Computed values

HfTa4MoSi4 [#83] | PBEsol | V/N 16 Å³ per atom
NaCdF3 [#161] | r²SCAN | V/N 14 Å³ per atom
BeGePSb [#9] | r²SCAN | V/N 21 Å³ per atom
Hf2N2O [#12], (001) in-plane biaxial strain of +1% | PBEsol | V/N 12 Å³ per atom
ZnLuAlSe4 [#82], at p = 4 GPa | PET-OMAD-S (machine-learned potential) | V/N 21 Å³ per atom
Y4GeBiSe2 [#74], at p = 1 GPa | PBEsol | V/N 25 Å³ per atom
HfNi4S4 [#121], (110) in-plane biaxial strain of +1% | r²SCAN | V/N 17 Å³ per atom
Zr2FePd [P4/mmm], spins parallel | LDA (remark: doubtful) | V/N 16 Å³ per atom
Al3As2Sb [#71] | r2SCAN+SOC | V/N 20 Å³ per atom
BaCrS2O8 [#148] | MACE-MPA-0 (machine-learned potential) | V/N 14 Å³ per atom
Hf2NiAl3 [#166] | HSE06 | V/N 16 Å³ per atom
Mn2FePtPd2 [#99] | PBEsol (remark: not the ground state) | V/N 14 Å³ per atom
Mg2SnGe2O8 [#12] | r²SCAN | V/N 11 Å³ per atom
Te2As2Se [#166] | rev-vdW-DF2 | V/N 27 Å³ per atom
CdSe [#194] | WC | V/N 23 Å³ per atom; vs measured: CdSe (P63mc): volume 28.05 Å³/atom (diffraction)
beta-V2O5 [P21/m], +2% biaxial strain in the (001) plane | r2SCAN+D3(BJ) | V/N 11 Å³ per atom; vs measured: unstrained V2O5 (Pmmn): volume 12.91 Å³/atom (diffraction)